First-principles data

| Crystal | Space group | System | Method | Remark | Result | expt. |
|---|---|---|---|---|---|---|
| SrMgO2 | Pnma | - | PBEsol | doubtful: this method may have relaxed the cell to another structure than the given one | E_form -2.93 eV per atom | - |
| HfSi3C2Ge2 | P3m1 | at a pressure of 3 GPa | PET-OMat-S (machine-learned potential) | - | mean atomic volume 14.8 Å3/atom | - |
| Ba2SrTi3O9 | Cm | - | rigid-ion Morse (force field) | doubtful | bulk modulus K 164 GPa | - |
| rhombohedral lanthanum gallate | - | biaxially strained by +2.4% in the (0001) plane, cell otherwise fixed | PET-OMAD-S+D3(BJ) (machine-learned potential) | - | lowest zone-center optical phonon frequency (negative if imaginary) 43.21 cm-1 | - |
| CoMgF4 | Cmmm | - | PBEsol+U | - | magnetic moment 0.50 μB per atom | - |
| SbVTe4 | P-6m2 | - | LDA | doubtful: it includes the strain energy of another functional's geometry | E_form -0.05 eV per atom | - |
| HfNb2V3N6 | P3m1 | - | BLYP | doubtful: it includes the strain energy of another functional's geometry | E_form -1.23 eV per atom | - |
| Hf2ZrMoN4 | P2/m | - | PET-OMat-S (machine-learned potential) | - | bulk modulus K 262 GPa | - |
| HgV2P4O14 | P-1 | biaxially strained by -3% in the (010) plane, cell otherwise fixed | PBE | - | maximum local spin moment 1.421 Bohr magnetons | - |
| YSc4N5 | C2/m | (010) in-plane biaxial strain of -1.5% | PBE | - | mean atomic volume 11.9 Å3/atom | - |
| Pd3PtNi8 | C2/m | - | EAM (force field) | without LO-TO splitting | highest Γ-point phonon frequency 275 cm-1 | - |
| cubic perovskite barium titanate | - | pressure 4 GPa, Pm-3m symmetry before optimization | PBEsol | - | bulk modulus K 198 GPa | BaTiO3 (cubic perovskite, Pm-3m) at ambient pressure: bulk modulus 200 GPa |
| MgInP2C2 | Pmm2 | - | PBEsol | - | E_form 0.34 eV per atom | - |
| Cu2CoSiTe4 | I-42m | - | r²SCAN | not the ground state; doubtful: it includes the strain energy of another functional's geometry | E_form -0.10 eV per atom | - |
| AuCu5Sn6 | P-3m1 | at a pressure of 8 GPa | r²SCAN | - | ΔV/V0 -7.205 % | - |
| In2AlAsSb2 | F222 | -3% biaxial strain in the (001) plane | TPSS | - | density of states within about 0.2 eV of the Fermi energy 0.425 states/eV per atom; average in-plane stress (tensile positive) -3.477 GPa | - |
| ZrTiSiGe | Pmm2 | -1.5% [100] uniaxial strain | PBEsol | - | mean atomic volume 16.4 Å3/atom | - |
| Zn2Cd2Se3Te | Pmm2 | - | PBEsol | doubtful | hole effective mass mh* harmonically averaged over directions 0.129 m_e | - |
| HfMo2N3 | P63/mmc | - | LDA | doubtful: it includes the strain energy of another functional's geometry | energy difference ΔE with respect to the P-3m1 ordered configuration -4.281 meV/atom | - |
| Si2GeSn | Cm | (001) in-plane biaxial strain of +1% | GFN1-xTB (tight binding) | - | mean atomic volume 25.0 Å3/atom | - |
| TaC (tantalum carbide) | F-43m | - | r²SCAN | - | density of states within about 0.2 eV of the Fermi energy 0.322 states/eV per atom; average electron speed at the Fermi level 7.553 10⁵ m/s; ΔE relative to the B1 phase 464.3 meV/atom | - |
| YGe2TaO6 | P4/mmm | - | PBEsol | - | E_form -1.89 eV per atom | - |
| NiCu | I41/amd | (001) in-plane biaxial strain of +1.5% | PBE | - | mean atomic volume 11.4 Å3/atom | - |
| SrTiO3 (strontium titanate) | Pm-3m | in the unit cell of SrSnO3 | PBE | - | CBM effective mass 0.65 m_e | SrTiO3 (Pm-3m): electron mass 1.5 mₑ (a cyclotron mass, at a low temperature, by quantum oscillations, on electron-doped single crystals) |
| Cd2HgF6 | P-3m1 | (0001) in-plane biaxial strain of -1.5% | r²SCAN | - | hole effective mass mh* harmonically averaged over directions 2.799 m_e; elastic strain energy 2.257 meV/atom; average in-plane stress (tensile positive) -1.593 GPa | - |
| 1T-hafnium disulfide | P-3m1 | (0001) in-plane biaxial strain of -1.2% | HSE06@PBE | - | computed minimum direct energy gap 2.744 eV | - |
| SbGaSe2Te | - | freestanding sheet | PBEsol | doubtful | ionisation energy 4.41 eV | - |
| Cd2SnS2Se | Imm2 | in the unit cell of Zn2SnS2Se | PBEsol | - | nearest-neighbor distance averaged over all atoms 2.620 Å; mean distance d_avg of the 6 nearest atoms from the Cd site 2.655 Å | - |
| TiTaN2 | P-6m2 | at a pressure of 4 GPa | PET-MAD-S 1.6 (machine-learned potential) | - | mean atomic volume 9.9 Å3/atom | - |
| B2 NiGa | - | - | SCAN | - | mean atomic volume 11.8 Å3/atom | volume 12.09 Å³/atom (diffraction) |
| YAlN2 | R-3m | - | r²SCAN | - | lowest zone-center optical phonon frequency (negative if imaginary) 122.0 cm-1 | - |
| Sn3SeO6 | P-1 | +1.6% biaxial strain in the (001) plane | rev-vdW-DF2 | - | maximum distance from Sn to its first-shell neighbors 2.855 Å; ε⊥ (normal to the (001) plane) -1.853 % | - |